rev-vdW-DF2 gives weissbergite (TlSbS2) [#2] a unit-cell edge length a of 6.140 angstrom, a b lattice parameter of 6.450 angstrom, a length of lattice vector c of 11.843 angstrom, an α of 102.95 deg, a β of 97.18 deg and a unit cell angle ∠(a, b) of 105.41 deg. In the lab, TlSbS2 (P-1) shows a = 6.123, b = 6.293, c = 11.838 Å (on the paper's own axes).

PBE0 gives α-WC a unit-cell edge length a of 2.899 angstrom and a length of lattice vector c of 2.828 angstrom. When it is measured, a = 2.906, c = 2.837 Å (X-ray diffraction).

r2SCAN predicts that L12 TmPt3 has a unit-cell edge length a of 4.058 angstrom. As measured, it has a = 4.042 Å (ordered Cu3Au type).

vdW-DF3-opt2 predicts that Rb [#229] has a unit-cell edge length a of 5.513 angstrom. Experiment gives it a = 5.63 Å (bcc).

PBEsol gives Cr23C6 [#225] a unit-cell edge length a of 10.433 angstrom. In experiments on Cr23C6 (Fm-3m), a = 10.638 Å (cubic).

r2SCAN gives TaCl3 [C2/m] a unit-cell edge length a of 6.210 angstrom, a b lattice parameter of 9.881 angstrom, a length of lattice vector c of 6.703 angstrom and a β of 105.00 deg.

vdW-DF2 predicts that YbPO4 [I41/amd] has a unit-cell edge length a of 7.007 angstrom and a length of lattice vector c of 6.167 angstrom. As measured, it has a = 6.808, c = 5.964 Å (xenotime, single crystal, single-crystal X-ray diffraction).

optB88-vdW gives PdPb2 [#140] a unit-cell edge length a of 7.006 angstrom and a length of lattice vector c of 5.938 angstrom. In the lab, it shows a = 6.835, c = 5.821 Å (Fe2B type).

rev-vdW-DF2 predicts that InVO4 [Cmcm] has a unit-cell edge length a of 5.781 angstrom, a b lattice parameter of 8.540 angstrom and a length of lattice vector c of 6.665 angstrom. As measured, InVO4 (Cmcm) has a = 5.758, b = 8.53, c = 6.587 Å (powder X-ray diffraction, on the paper's own axes).

AM05 predicts that AuCl3 [#14] (remark: it relaxed far from the starting structure) has a unit-cell edge length a of 10.450 angstrom, a b lattice parameter of 11.768 angstrom, a length of lattice vector c of 10.033 angstrom and a β of 116.03 deg. In the lab, it shows a = 6.57, b = 11.04, c = 6.44 Å (X-ray cell quoted from Acta Cryst. 11, on the paper's own axes).

LAK gives BeAl2O4 [#62] a unit-cell edge length a of 9.434 angstrom, a b lattice parameter of 5.489 angstrom and a length of lattice vector c of 4.433 angstrom. As measured, BeAl2O4 (Pnma) has a = 9.415 Å (X-ray diffraction, on the paper's own axes).

optB86b-vdW gives CsAg5Te3 [#136] a unit-cell edge length a of 14.616 angstrom and a length of lattice vector c of 4.551 angstrom. Measurements on CsAg5Te3 (P42/mnm) find a = 14.67, c = 4.6 Å.

LAK predicts that LiClO4 [Pnma] has a unit-cell edge length a of 8.627 angstrom, a b lattice parameter of 6.703 angstrom and a length of lattice vector c of 4.785 angstrom. When it is measured, a = 8.645, b = 6.851, c = 4.825 Å (173 K, diffraction, on the paper's own axes).

r²SCANh gives monazite-type CePO4 a unit-cell edge length a of 6.465 angstrom, a b lattice parameter of 7.033 angstrom, a length of lattice vector c of 8.204 angstrom and a β of 126.27 deg. In the lab, CePO4 (P21/c) shows b = 7.025 Å (powder X-ray diffraction, on the paper's own axes).

SCAN predicts that HgCl2 [Pnma] has a unit-cell edge length a of 12.772 angstrom, a b lattice parameter of 6.032 angstrom and a length of lattice vector c of 4.341 angstrom. When HgCl2 (Pnma) is measured, a = 12.776, b = 5.986, c = 4.333 Å (on the paper's own axes).

LDA gives C15 LaRh2 [#227] a unit-cell edge length a of 7.517 angstrom. Experimentally, it has a = 7.64 Å (C15 Cu2Mg type).

vdW-DF3-opt2 predicts that half-Heusler TiNiSn [F-43m] has a unit-cell edge length a of 5.906 angstrom. When TiNiSn (F-43m) is measured, a = 5.927 Å (MgAgAs type (half-Heusler)).

BLYP predicts that LaNi12B6 [Cmc21] has a unit-cell edge length a of 9.757 angstrom, a b lattice parameter of 7.538 angstrom and a length of lattice vector c of 11.282 angstrom. Experiment gives it a = 9.598, b = 7.414, c = 11.075 Å (diffraction, on the paper's own axes).

revPBE+D3 predicts that CsCl-type ScAg has a unit-cell edge length a of 3.363 angstrom. Experimentally, it has a = 3.412 Å (CsCl type, 298 K).

MS2 gives L21 Ni2HfGa a unit-cell edge length a of 5.992 angstrom. Measurements on it find a = 6.045 Å (diffraction).

r²SCANh gives trippkeite (CuAs2O4) a unit-cell edge length a of 8.657 angstrom and a length of lattice vector c of 5.531 angstrom. When it is measured, a = 8.55 Å (trippkeite).

LAK gives CsBa2SnS4Cl [#14] a unit-cell edge length a of 10.090 angstrom, a b lattice parameter of 8.986 angstrom, a length of lattice vector c of 12.781 angstrom and a β of 90.90 deg.

HSE06 predicts that antifluorite Na2Se has a unit-cell edge length a of 6.795 angstrom. Measurements on Na2Se (Fm-3m) find a = 6.823 Å (antifluorite).

PBE predicts that Cd12Ge17B8O58 [P-4] has a unit-cell edge length a of 15.157 angstrom and a length of lattice vector c of 4.774 angstrom. Experiment gives it a = 14.928, c = 4.697 Å (293 K, diffraction).

HSE06 gives diopside (CaMgSi2O6) [#15] a unit-cell edge length a of 9.788 angstrom, a b lattice parameter of 8.942 angstrom, a length of lattice vector c of 5.273 angstrom and a β of 106.31 deg. Experiment gives it a = 9.743, b = 8.923, c = 5.251 Å (on the paper's own axes).

r²SCAN+rVV10 gives CdSnP2 chalcopyrite a unit-cell edge length a of 5.911 angstrom and a length of lattice vector c of 11.551 angstrom. In the lab, it shows a = 5.9, c = 11.513 Å (X-ray diffraction).

PBE0 gives Ba5In4Te4S7 [#44] a unit-cell edge length a of 4.395 angstrom, a b lattice parameter of 39.445 angstrom and a length of lattice vector c of 7.427 angstrom. Measurements on it find a = 4.376, b = 39.11, c = 7.345 Å (293 K, diffraction, on the paper's own axes).

SCAN gives FeB-type TiSi a unit-cell edge length a of 6.506 angstrom, a b lattice parameter of 3.614 angstrom and a length of lattice vector c of 4.993 angstrom. Experimentally, it has a = 6.55, b = 3.64, c = 4.99 Å (published cell of synthetic TiSi, on the paper's own axes).

r²SCAN+D3 predicts that double perovskite Ca2InNbO6 has a unit-cell edge length a of 5.493 angstrom, a b lattice parameter of 5.708 angstrom, a length of lattice vector c of 9.627 angstrom and a β of 124.97 deg.

r2SCAN gives kotoite-type Ni3(BO3)2 a unit-cell edge length a of 4.449 angstrom, a b lattice parameter of 5.398 angstrom and a length of lattice vector c of 8.276 angstrom. In experiments on it, a = 4.459, b = 5.396, c = 8.297 Å (diffraction, on the paper's own axes).

PBE predicts that Cs3Sb2I9 [P-3m1] has a unit-cell edge length a of 8.663 angstrom and a length of lattice vector c of 10.648 angstrom. Measurements on it find a = 8.407, c = 10.399 Å (layered polymorph, 300 K, powder XRD).

vdW-DF-cx predicts that B1 YbTe has a unit-cell edge length a of 6.184 angstrom. In experiments on it, a = 6.34 Å (NaCl type).